First-principles data

Q: What does PBEsol give for B₅Bi₂As₂Sb (R3m)?
A: The min. optical phonon freq. at Γ (imag. as negative) is 49.75 1/cm.

Q: What does rVV10 give for ordered TiS₁.₅Se₀.₅ (P3̄m1) (lattice parameters set to Hf₂S₃Se values) (remark: without LO-TO splitting)?
A: The highest optical phonon frequency at Γ is 303 1/cm.

Q: What does HISS give for zincblende gallium antimonide (F4̄3m) (+2.4% [001]/[110] shear strain)?
A: The calculated VBM–CBM gap is 1.00 eV.
Measurements on unstrained GaSb (sphalerite, F-43m) find a band gap of 0.7 eV.

Task: estimate the MACE-MPA-0 (machine-learned potential) result for Cu₃In₄ (R3̄m) (remark: doubtful: the cell is unstable against strain in DFT).
Answer: elastic tensor component C11 79.09 GPa, elastic tensor component C12 67.31 GPa, elastic tensor component C13 54.63 GPa, elastic tensor component C33 83.68 GPa and elastic tensor component C44 7.43 GPa

Task: estimate the HISS+SOC result for TiRu₂Pt₂Al₃ (P4mm).
Answer: volume per atom 13.8 Å³/atom

Q: What does r2SCAN+rVV10 give for SnPtS₂Se₂ (P3̄m1) (biaxially strained by -2% in the (0001) plane)?
A: The strain energy E_s is 9.468 meV/atom and the average in-plane stress (tensile positive) is -3.388 GPa.

Task: estimate the PBEsol+D3(BJ) result for Ag₃InGa₂O₆ (C2/m) (remark: doubtful: it includes the strain energy of another functional's geometry).
Answer: E_f -1.25 eV atom⁻¹

Q: What does PBEsol give for SrHfCoAs₂ (I4̄m2) (remark: without LO-TO splitting)?
A: The highest optical phonon frequency at Γ is 246 1/cm.

Task: estimate the PBEsol result for Sc₃MoRu₄ (P4/mmm).
Answer: bulk modulus B_0 181 GPa

Q: What does PET-OMat-S (machine-learned potential) give for Pb₃Ge₃Si₂ (Pmm2)?
A: The volume per atom is 29.6 Å³/atom.

Q: What does r2SCAN give for ScIrGa₂ (Cmcm) (uniaxial [010] strain of +3%)?
A: The volume per atom is 16.8 Å³/atom.

Task: estimate the r2SCAN result for chalcopyrite copper aluminum sulfide (I4̄2d) (+3% strain along the [001] axis, no transverse cell relaxation).
Answer: min. optical phonon freq. at Γ (imag. as negative) 83.06 1/cm, direction-averaged optical dielectric constant 5.979, polarization-averaged long-wavelength refractive index 2.445 and refractive index difference n_e − n_o 0.009
When unstrained CuAlS2 (chalcopyrite, I-42d) is measured, the refractive index is 2.4.

Task: estimate the HISS+SOC result for VWPd₂ (Cmmm).
Answer: calculated VBM–CBM gap 0.00 eV

Task: estimate the HSE06 result for Pb3Cl3I2Br (R3).
Answer: calculated VBM–CBM gap 3.41 eV

Task: estimate the PET-OMAD-S (machine-learned potential) result for Ag₂CuSiTe₄ (I4̄2m) (uniaxial [001] strain of +2%).
Answer: strain energy E_s 1.155 meV/atom and stress along the uniaxial loading direction (positive for tension) 0.670 GPa

Task: estimate the HSE06 result for TbSCl (P4/nmm).
Answer: maximum site-projected spin moment 5.989 Bohr magnetons

Q: What does rev-vdW-DF2 give for CaZr2Ir2 (I4/mmm) (+1.5% biaxial strain in the (001) plane)?
A: The volume per atom is 22.8 Å³/atom.

Q: What does GFN1-xTB (tight binding) give for TiMo₃S₂Se₆ (P3m1) (biaxially strained by -3% in the (0001) plane) (remark: doubtful: it relaxed to a cell whose proportions differ from the given one's by over 8%)?
A: The volume per atom is 18.5 Å³/atom.

Q: What does SG4 give for Ba₂BiInS₅ (Cmc2₁)?
A: The E_f is -1.25 eV atom⁻¹.

Q: What does r2SCAN give for Ca2MgSe3 (Immm)?
A: The orientationally averaged effective hole mass (harmonic average) is 0.465 m₀ and the median of the optical transition energies is 6.261 eV.

Q: What does BEEF-vdW give for TeO2 (C2) (at 1.5 GPa)?
A: The volume per atom is 16.1 Å³/atom.
When TeO2 (P41212) at ambient pressure is measured, the volume is 14.70 Å³/atom (diffraction).

Task: estimate the r2SCAN+D3(BJ)-ATM result for ordered Cs₀.₅Rb₀.₅LiZnO₂ (C222) (+2% strain along the [001] axis, no transverse cell relaxation).
Answer: strain energy E_s 2.339 meV/atom and stress along the uniaxial loading direction (positive for tension) 2.563 GPa

Q: What does HSE03 give for Heusler ScPd₂Sn (Fm3̄m) (uniaxial [001] strain of +3%)?
A: The density of states within about 0.2 eV of the Fermi energy is 0.387 states/eV per atom and the Fermi velocity averaged over the Fermi surface is 6.058 10⁵ m/s.

Q: What does r2SCAN give for La₃YLu₂Se₃S₃ (Cm)?
A: The E_f is -2.21 eV atom⁻¹.

Q: What does r2SCAN+D3(BJ)-ATM give for InSb3SSe5 (Cm)?
A: The E_f is -0.39 eV atom⁻¹.

Q: What does r2SCAN give for LiSc₂TaO₆ (R3) (biaxially strained by +1.5% in the (0001) plane)?
A: The min. optical phonon freq. at Γ (imag. as negative) is 157.6 1/cm.

Task: estimate the PBEsol result for Ag2PbS3 (Cmc21).
Answer: volume per atom 24.5 Å³/atom

Task: estimate the HISS result for AgGaCl₃Br (P1) (uniaxial [100] strain of +1%).
Answer: calculated minimum vertical band gap 5.488 eV

Q: What does r2SCAN give for CsI₂Cl (R3̄m)?
A: The lattice parameter a is 6.933 angstrom, the c lattice constant is 12.98 angstrom, the density ρ is 3.891 g cm⁻³, the average distance from each atom to its closest neighbor is 2.952 angstrom, the mean nearest-neighbour (NN) separation for chlorine is 2.658 angstrom and the mean nearest-neighbour (NN) separation for iodine is 2.658 angstrom.

Task: estimate the rVV10 result for Hf₂TiS₆ (P3̄m1) (biaxially strained by +2% in the (0001) plane).
Answer: min. optical phonon freq. at Γ (imag. as negative) -103.3 1/cm

Q: What does LDA give for ScPd₅Al₄ (P4/mmm)?
A: The density of states within about 0.2 eV of the Fermi energy is 0.429 states/eV per atom.

Task: estimate the PET-OMat-S+D3(BJ) (machine-learned potential) result for ScTi2TaO8 (I-4m2).
Answer: elastic tensor component C44 3.58 GPa and ν_VRH 0.438